According to DFT (r2SCAN), monoclinic CCl2N2Pb2 (space group #12) has a heat of formation of -0.64 eV/atom.

According to DFT (PBEsol), MnHgSSe (space group P3m1) (remark: not the ground state) has a heat of formation of -0.22 eV/atom.

At the DFT (PBEsol) level, Sc8Ge4S (space group R-3m) (at 5 GPa) shows a volume of 19.7 Å^3/atom.

According to PBEsol+U, Sr4TiGeO8 (space group Cmmm) (on the lattice of Sr4SiGeO8) has a calculated band-gap energy of 3.40 eV.

According to r2SCAN+D3(BJ), trigonal CaCu2MgSb2 (space group #164) (remark: doubtful: it includes the strain energy of another functional's geometry) has a heat of formation of -0.52 eV/atom.

At the rVV10 level, trigonal CaH2Te2 (space group #164) shows a c13 of 8.96 GPa, a c33 of 18.70 GPa, a c44 of 9.40 GPa and a Poisson's ratio νH in the Hill approximation of 0.346.

According to B3LYP, tetragonal BiNaS2 (space group #123) (remark: doubtful: it includes the strain energy of another functional's geometry) has a relative energy vs. I41/amd ordering of 96.39 meV per atom.

According to MVS, rhombohedral AuSbSn (space group #166) has an electronic DOS in a window of about ±0.2 eV centered on the Fermi energy of 0.358 states/eV per atom.

According to PBEsol+DMFT, orthorhombic CdFeMg5 (space group #40) (remark: not the ground state) has a calculated band-gap energy of 0.00 eV.

At the MACE-MPA-0+D3(BJ) (machine-learned potential) level, MgHg3S4 (space group R3m) (+0.8% biaxial strain in the (0001) plane) shows a volume of 25.4 Å^3/atom.

At the DFT (PBEsol) level, tetragonal Co4Nb5W (space group #123) (fixed Nb5WMo4 cell) shows a magnetization M of 0.67 μB per atom.

According to HSE06+D3, monoclinic AsS (space group #15) (under an applied pressure of 1.5 GPa) has an a-axis length of 9.857 Å, a lattice parameter b of 8.744 Å, a c lattice constant of 8.996 Å, a calculated density of 3.769 g/cm3, an average nearest-neighbor distance of 2.221 Å and a shortest S–neighbor distance in the first coordination shell of 2.217 Å. When AsS (beta (high-temperature polymorph), monoclinic C2/c) is measured, a = 9.962, b = 9.313, c = 8.871 Å (single crystal, single-crystal X-ray diffraction, on the paper's own axes). When AsS (realgar, P21/c) at ambient pressure is measured, the density is 3.591 g/cm³ (298 K, X-ray).

At the r2SCAN+D4 level, monoclinic Cl5Sb (space group #14) (under an applied pressure of 1 GPa) shows a volume of 25.7 Å^3/atom. As measured, Cl5Sb (P21/c) at ambient pressure has a volume of 27.27 Å³/atom (diffraction).

According to DFT (PBEsol), rhombohedral C7Si5Ti2 (space group #160) (-2.25% (0001) biaxial strain, out-of-plane dimension fixed) has a hole eff. mass (directional harmonic avg.) of 0.883 m_e, an energy relative to the unstrained structure of 19.01 meV per atom and a direction-averaged in-plane stress σip (positive for tension) of -12.74 GPa.

At the r2SCAN+rVV10 level, trigonal Mo4SeTe7 (space group #156) shows a volume of 25.1 Å^3/atom.

According to hybrid DFT (HSE06), tetragonal AlSnV4 (space group #97) (fixed Ta4AlSn cell) has a c33 of 186.2 GPa, a c44 of 63.27 GPa, a Poisson's ratio νH in the Hill approximation of 0.176, an aggregate compressional wave velocity VP of 4.786 km s⁻¹, a polycrystalline transverse sound velocity of 3.001 km s⁻¹ and a Debye temperature from elastic wave velocities of 374.3 K.

According to DFT (PBEsol), trigonal Cd6SSeTe4 (space group #164) has a volume of 25.0 Å^3/atom.

At the hybrid DFT (HSE06) level, L21 CuNi2Sn (under +1.5% shear between [110] and [001]) shows an electronic DOS in a window of about ±0.2 eV centered on the Fermi energy of 0.369 states/eV per atom, an average vF of 9.090 10⁵ m/s, an energy relative to the unstrained structure of 0.887 meV per atom and a shear stress σs of 1.468 GPa.

According to DFT (PBEsol), rhombohedral Al4MnPd2 (space group #166) (FM ordering) has an a-axis length of 4.202 Å, a c lattice constant of 20.30 Å, a calculated density of 6.029 g/cm3 and an average nearest-neighbor distance of 2.537 Å.

At the DFT (r2SCAN) level, rhombohedral Al3As6Ga4Sb (space group #160) (remark: doubtful: the gap is so narrow that the bands may be inverted) shows an effective mass of electrons of 0.06 m_e.

According to PET-OMat-S (machine-learned potential), monoclinic Ni3Pt4W2 (space group #12) (uniaxial strain ε = +1.2% along [100]) has a volume of 14.0 Å^3/atom.

According to DFT (r2SCAN), trigonal Fe3O9Sr2Y (space group #164) has a magnetization M of 0.79 μB per atom.

According to PET-MAD-S 1.6 (machine-learned potential), trigonal CaCd2P2 (space group #164) (+2% (0001) biaxial strain, out-of-plane dimension fixed) has an energy relative to the unstrained structure of 8.332 meV per atom and a direction-averaged in-plane stress σip (positive for tension) of 2.852 GPa.

According to rev-vdW-DF2, trigonal HfSe6SnZr (space group #156) has a B0 of 33 GPa.

According to TASK, monoclinic C4GeSi4Sn (space group #8) has an electronic DOS in a window of about ±0.2 eV centered on the Fermi energy of 0.072 states/eV per atom.

At the DFT (PBEsol) level, trigonal AgCu2Ir3 (space group #156) (+1% (10-10) biaxial strain, out-of-plane dimension fixed) shows an electronic DOS in a window of about ±0.2 eV centered on the Fermi energy of 0.842 states/eV per atom, an energy relative to the unstrained structure of 4.367 meV per atom and a direction-averaged in-plane stress σip (positive for tension) of 5.188 GPa.

According to PET-OMat-S (machine-learned potential), monoclinic Pt3SSe9Zr2 (space group #8) (remark: doubtful: it includes the strain energy of another functional's geometry) has a heat of formation of -0.73 eV/atom.

At the PBEsol+DMFT level, LaCuSb2O7Cl (space group P4/mmm) (at 12 GPa) shows a largest local d moment surviving at long times in the paramagnet of 0.840 μ_B and a max. instantaneous d moment of 0.931 μ_B.

At the N12 level, monoclinic Fe6Mn (space group #12) (uniaxial strain ε = +1% along [010]) (remark: not the ground state) shows an electronic DOS in a window of about ±0.2 eV centered on the Fermi energy of 1.664 states/eV per atom, a spin polarization near the Fermi level of -5.31 % and a largest on-site spin moment of 0.766 μ_B.

According to BEEF-vdW, CdZn4Se4Te (space group R3m) (-1% biaxial strain in the (0001) plane) has an energy relative to the unstrained structure of 1.801 meV per atom and a direction-averaged in-plane stress σip (positive for tension) of -0.940 GPa.

At the MS-B86bl level, rhombohedral S3Sb4 (space group #166) (ε_biax = -1.5% in the (0001) plane) shows an electronic DOS in a window of about ±0.4 eV centered on the Fermi energy of 0.121 states/eV per atom.

At the DFT (r2SCAN) level, orthorhombic AgCu6Ni2Sn3 (space group #44) (under an applied pressure of 20 GPa) shows a longest Ag–X distance (X = first-shell neighbor) of 2.689 Å and a volume change of -10.59 %.